First-principles data

Within DFT-PBE, Pr2Cr3Fe12Sn2 (R-3m) is found to have a volume of 14.9 Å³ per atom. Within DFT-PBE, GeSi₅ (No. 119) (-0.75% (001) biaxial strain) is found to have a volume of 20.8 Å³ per atom. Within DFT-PBEsol, In₅Sb₄Bi (No. 160) (+2.4% (0001) biaxial strain) is found to have a volume of 36.5 Å³ per atom. When MnO (Fm-3m) is measured, the volume is 10.98 Å³/atom (diffraction). Within DFT-PBE, manganous oxide (No. 119) is found to have a volume of 12.7 Å³ per atom. Within DFT-PBE, Ba₂MnSnO₆ (No. 164) (+0.5% [0001] uniaxial strain) is found to have a volume of 15.9 Å³ per atom. BaAu₂PAs (No. 107) was studied in SevenNet-0 (machine-learned potential), where its volume equals 23.3 Å³ per atom. Within GFN1-xTB (tight binding), In3GaN4 (Pc) is found to have a volume of 16.1 Å³ per atom. ordered Ge₀.₃₇₅Si₀.₆₂₅ (No. 8) (+3% (100) biaxial strain) was studied in DFT-PBEsol, where its volume equals 22.9 Å³ per atom.